DFT results

vdW-DF-C09 gives hcp Ir an average volume per atom of 14.3 Å^3/atom. Measurements on Ir (Fm-3m) find a volume of 14.15 Å³/atom (diffraction).
r2SCAN+SOC predicts that Hf2ZrTi2N5 (C2/m) has an electronic density of states near the Fermi level (within about 0.4 eV) of 0.383 states/eV per atom.
GGA-PBEsol gives In2AlPAs2 (Imm2) (remark: without LO-TO splitting) a highest Γ-point phonon frequency of 383 cm⁻¹.
r2SCAN+D3(BJ) predicts that Hf2Sn2S3TeSe4 (Pm) has an average volume per atom of 25.8 Å^3/atom.
DFT-LDA gives the (001) surface plane of rocksalt AgCl (8.4 Å film) a conduction band minimum below the vacuum level of 4.98 eV. Experimentally, AgCl (Fm-3m) has an electron affinity of 3 eV.
r2SCAN meta-GGA predicts that a neutral V vacancy (site 2 of 2) in W2V2S5Te3 (Cm) (24-atom cell) has an electronic density of states near the Fermi level (within about 0.4 eV) of 0.459 states/eV per atom.
PBEsol0 gives WSe$_2$ (#194) (under -1.2% of biaxial strain in the (0001) plane) a theoretical widest gap in the density of states around E$_F$ of 2.111 eV and a theoretical energy gap between occupied and unoccupied states of 2.111 eV. Measurements on unstrained WSe2 (P63/mmc) find a band gap of 1.16 eV (single crystal, indirect, photocurrent spectroscopy).
rev-vdW-DF2 gives a neutral Se vacancy (next to 3 Ti) in TiSnSe4 (P-3m1) (24-atom cell) an electronic density of states near the Fermi level (within about 0.4 eV) of 0.398 states/eV per atom.
GGA-PBE predicts that the neutral hydrogen interstitial in AlSb (#1) (30-atom cell, Sb-rich) (remark: doubtful: it includes the strain energy of another functional's geometry) has a ΔE$_f$ of 0.31 eV.
r2SCAN meta-GGA gives the (100) surface of IrCu2Al3 (Cmmm) (4.2 Å film) an electronic density of states near the Fermi level (within about 0.2 eV) of 0.335 states/eV per atom.
DFT-LDA predicts that a substitutional arsenic impurity at the tellurium site in K$_3$SbTe$_4$ (#217) (1 in 16) has a theoretical energy gap between occupied and unoccupied states of 0.000 eV.
PBE+D3(BJ) predicts that Bi substituting for Te (site 2 of 4) in InGa3Te4 (P3m1) (1 in 16) (remark: doubtful) has a cell spin magnetic moment of 0.257 μ_B and a maximum site-projected spin moment of 0.049 μ_B.
GGA-PBE predicts that the (11$\bar{2}$0) surface plane of PdFe (#166) (8.2 Å film) (remark: doubtful: differences from other cells or methods may come from unequal k-meshes, smearings or other settings) has a maximum site-projected spin moment of 3.024 μ_B.
PET-OMat-S (machine-learned potential) predicts that silicon substituting for gallium (Si<sub>Ga</sub>) (site 2 of 2) in Ga<sub>2</sub>AlInO<sub>6</sub> (R3) (1 in 8) has a substitution energy E$_{sub}$ of -0.69 eV.
r2SCAN meta-GGA gives Ru$_2$SrAs$_2$ (#139) a formation energy of -0.78 eV atom⁻¹.
PW91 gives BaSrHfTiO6 (Cm) an electron effective mass of 0.67 m0.
GGA-PBE gives the (010) surface plane of Ge$_5$Si (#44) (12.1 Å film, hydrogen-capped) a conduction band minimum below the vacuum level of 3.75 eV.
HSE06 hybrid DFT gives the neutral molybdenum vacancy in a sheet of MoS$_2$ (36-atom cell) a valence band maximum below the vacuum level of 6.19 eV.
SevenNet-l3i5 (machine-learned potential) gives a neutral Sc-on-Al antisite in ScAlO3 (R32) (40-atom cell, from the pure elements) a ΔE$_f$ of -1.32 eV.
PBE+D3(BJ) predicts that a free-standing 2D crystal of MoWTe$_4$ (#31) (1 layer) has an electronic density of states near the Fermi level (within about 0.2 eV) of 0.199 states/eV per atom.
r2SCAN meta-GGA gives SnSi$_4$C$_3$Ge$_2$ (#156) a lattice parameter a of 3.488 Å and a unit-cell parameter c of 14.61 Å.
r2SCAN meta-GGA predicts that a substitutional niobium impurity at the vanadium site in VTaTi$_2$Si$_4$ (#25) (1 in 4) has a substitution energy E$_{sub}$ of -0.20 eV.
mBJ predicts that Ga2BAl3As6 (P31m) has a m$_h$* (harmonic average over directions) of 0.281 m0.
GGA-PBEsol predicts that a substitutional oxygen impurity at the nitrogen site in hexagonal WN (#187) (1 in 18) has an electronic density of states near the Fermi level (within about 0.4 eV) of 0.455 states/eV per atom.
GGA-PBE gives La2ScAlO6 (R-3) a static k value of 38.9.
PW91 gives the (11$\bar{2}$0) surface plane of CaSrF$_4$ (#166) (7.9 Å film) a conduction band minimum below the vacuum level of 1.15 eV.
GGA-PBE gives a free-standing 2D crystal of Sc$_4$Se$_3$Te$_3$ a lattice parameter a of 4.016 Å, a lattice constant b of 6.970 Å and a vertical height h between the lowest and highest atoms of 6.795 Å.
GGA-PBEsol predicts that neutral antisite cobalt on the vanadium sublattice in V$_2$CoO$_6$ (#12) (27-atom cell, from the pure elements) has a ΔE$_f$ of 5.61 eV.
PET-OMAD-S (machine-learned potential) predicts that a substitutional sulfur impurity at the phosphorus site in K$_4$PCl (#166) (1 in 4) has a substitution energy E$_{sub}$ of -2.39 eV.
HSE06 hybrid DFT gives Lu$_2$AlScLa$_4$O$_{12}$ (#8) a theoretical bandgap of 5.07 eV.
HSE06@PBE predicts that a sheet of Hf2SnS3Se3 has a conduction band minimum below the vacuum level of 5.17 eV.
GGA-PBE gives the (11$\bar{2}$0) surface plane of VGe$_2$Sb (#160) (3.6 Å film) a valence band maximum below the vacuum level of 4.70 eV.